1. monoclinic Ba2V3O9 (P21, No. 4): DFT-PBEsol largest local spin magnetic moment μ_spin 0.713 μB
2. triclinic Li4Ga4S4Te3Se (P1, No. 1): DFT-HSE06 cell volume per atom 23.9 Å³ per atom
3. tetragonal ordered Rb0.5Li0.5Cl (P4/nmm, No. 129), (100) face, 4.7 Å film: DFT-PBEsol surface energy per unit area 0.19 J m-2
4. tetragonal Hf2MoSi2 (P4/mbm, No. 127): r2SCAN+SOC N(E) within ~0.4 eV of EF 0.318 states/eV per atom
5. CoSn (P63/mmc), (10-10) surface, 13.3 Å film: v2-sregTM calculated band gap Eg 0.00 eV; vs measured: bulk CoSn (P6/mmm): band gap = 0 eV (metallic, no gap)
6. orthorhombic Hf4PdCu (Cmmm, No. 65), Fe at the Cu position, 1 in 6: DFT-HSE06 (remark: doubtful: it includes the strain energy of another functional's geometry) ΔE_sub 1.49 eV
7. orthorhombic BaIrIn4 (Pmma, No. 51), Al at the In position (next to 2 Ir), 1 in 16: DFT-r2SCAN a-axis lattice constant 8.578 Å, cell length b 4.444 Å, c lattice constant 7.980 Å, average distance from the dopant site to its 2 nearest neighbors 2.398 Å, relative change in volume per atom -1.234 %
8. Mg2HgZnSe4 (I-42m), (100) surface, 14.8 Å film: DFT-PBEsol surface energy per unit area 0.79 J m-2
9. tetragonal Ti3RhPt2 (P4/mmm, No. 123), (110) face, 8.0 Å film: WC work function Φ 3.78 eV
10. hexagonal FeAl6Si2 (P-62m, No. 189), (10-10) face, 11.5 Å film: DFT (LDA) (remark: doubtful: it includes the strain energy of another functional's geometry) surface energy per unit area 1.00 J m-2
11. triclinic ZnBi2F12 (P-1, No. 2), two-dimensional (2D) nanosheet, 2 layers: r2SCAN+D3(BJ) calculated Eg^dir 2.923 eV
12. rhombohedral MgSc4PtCu2 (R-3m, No. 166), (10-10) face, 5.4 Å film: DFT-PBEsol calculated band gap Eg 0.00 eV
13. monoclinic InAl4As3Sb2 (C2, No. 5): PET-OMat-S (machine-learned potential) θD^el 300.7 K
14. orthorhombic AlSiP3 (Pnma, No. 62), (100) face, 5.9 Å film: PBEsol+D3(BJ) (remark: doubtful: the cells may differ in a second way, such as a distortion that only some of them made, so their differences needn't come from the stated change) ionization energy 5.21 eV
15. monoclinic indium tribromide (InBr3) (C2/m, No. 12), two-dimensional (2D) nanosheet, 1 layer: r2SCAN+D3(BJ) ionization energy 7.65 eV
16. MnGaAl2 (I4/mmm), (100) surface, 7.5 Å film: DFT-r2SCAN surface energy per unit area 1.35 J m-2